We ran phonons alone in r2SCAN, at 300 K on BaMo<sub>2</sub>O<sub>6</sub> (Fm-3m, no. 225) (spin-orbit: if heavy) and found that its phonon-limited resistivity at 300 K in r2SCAN, with any correction for spin-orbit coupling is 9.89 μΩ cm and its mean free path of electrons at 300 K in r2SCAN, with any correction for spin-orbit coupling is 15.1 nm.

When the (113) surface of ordered Mg<sub>0.5</sub>Cd<sub>0.5</sub>S (P-4m2, no. 115) is calculated with DFT-r2SCAN, the surface energy is 0.73 J/m².

When Zn4CoFe2GaSn4N12 (C2) is calculated with DFT-r2SCAN, the density is 6.23 g/cm³, the energy above competing phases is 86 meV/atom and the cohesive energy is 3.93 eV/atom.

When ReB (P6<sub>3</sub>/mmc, no. 194) is calculated with DFT-r2SCAN, the volume is 10.6 Å³ per atom.

We ran DFT-HSE06 on BeInAlSiAs<sub>4</sub> (I-4, no. 82) and found that its calculated band gap is 1.72 eV.

When rhombohedral SbSiTe3 (R-3, rhombohedral) (carriers: electrons, per-atom: 0.05) is calculated with DFT-r2SCAN, the superconducting temperature with 0.05 electrons per atom in r2SCAN is 8.6 K, the superconducting temperature by anisotropic theory with 0.05 electrons per atom in r2SCAN is 8.8 K, the electron-phonon coupling λ with 0.05 electrons per atom in r2SCAN is 1.29 and the logarithmic mean energy of the phonons that couple with 0.05 electrons per atom in r2SCAN is 7.1 meV.

When NOF<sub>3</sub> (P2<sub>1</sub>/c, no. 14) is calculated with r2SCAN+rVV10, the formation energy is -0.61 eV per atom.

When HgAsP (C222<sub>1</sub>, no. 20) (temperature: 300) is calculated with Boltzmann equation in r2SCAN+rVV10, the mean lattice thermal conductivity at 300 K by the Boltzmann equation in r2SCAN is 1.32 W/(m K), the lattice thermal conductivity in its worst direction at 300 K by the Boltzmann equation in r2SCAN is 1.20 W/(m K), the ratio of the best direction's lattice thermal conductivity to the worst's at 300 K by the Boltzmann equation in r2SCAN is 1.25, the mean width of the phonons, as a share of their frequency, at 300 K by the Boltzmann equation in r2SCAN is 1.47 % and the share of the lattice thermal conductivity that is tunnelling between modes at 300 K by the Boltzmann equation in r2SCAN is 4.64 %.

When TaCo<sub>3</sub> (P6<sub>3</sub>/mmc, no. 194) (double counting: fixed, bands: r2scan, kelvin: 600) is calculated with r2SCAN+DMFT at 600 K with a fixed double counting, paramagnetic, with an assumed rate for phonons (remark: with mostly assumed scattering), the resistivity at 600 K by DMFT is 38 μΩ cm and the Seebeck coefficient at 600 K by DMFT is 16 μV/K.

We ran DFT-r2SCAN on YMo<sub>2</sub>Si (Cmcm, no. 63) and found that its volume is 19.5 Å³ per atom.

When Np<sub>3</sub>O<sub>8</sub> (Pm, no. 6) (gap: own, wavelength: 365, period: 100, width: 30, height: 150) is calculated with r2SCAN, with independent particles, the film's refractive index n at 365 nm is 2.73 and the film's extinction coefficient k at 365 nm is 1.14.

We ran Meep, on r2SCAN with the gap of HSE06 on Pd<sub>8</sub>O<sub>4</sub>BrCl<sub>7</sub> (P1, no. 1) and found that its wire-grid extinction ratio at 193 nm is 42.8 dB and its wire-grid transmittance at 193 nm is 29 %.

When Sr<sub>2</sub>SiB<sub>2</sub>O<sub>7</sub> (P-42<sub>1</sub>m, no. 113) is calculated with r2SCAN, of the electrons alone, at long wavelengths, the birefringence is 0.011 and the refractive index is 1.730.

We ran Eliashberg theory (on r2SCAN's linear response, with PBEsol's spin-orbit correction) on HfTi<sub>4</sub>N<sub>5</sub> (I4/m, no. 87) (spin-orbit: if heavy) and found that its superconducting temperature by isotropic Eliashberg theory is 13.5 K, its superconducting temperature by anisotropic Eliashberg theory in r2SCAN, with any correction for spin-orbit coupling is 14.0 K, its electron-phonon coupling λ is 0.83, its logarithmic mean energy of the phonons that couple in r2SCAN, with any correction for spin-orbit coupling is 29.8 meV, its Sommerfeld coefficient γ in r2SCAN, with any correction for spin-orbit coupling is 18.49 mJ/(mol K²) and its London penetration depth without defects in r2SCAN, with any correction for spin-orbit coupling is 38 nm.

When infinite-layer SrFeO<sub>2</sub> is calculated with r2SCAN+U, the largest atomic moment is 3.38 μB, the magnetisation is 0.00 T and the lead of parallel spins over the best other order is -130 meV per magnetic atom. As measured, it has an ordered moment of 3.6 μB (for Fe, at 10 K, by neutron diffraction, on a powder).

We ran DFT-r2SCAN on the (110) surface of Al<sub>2</sub>Si<sub>2</sub>O<sub>7</sub> (C2/m, no. 12) and found that its ionization potential is 8.22 eV.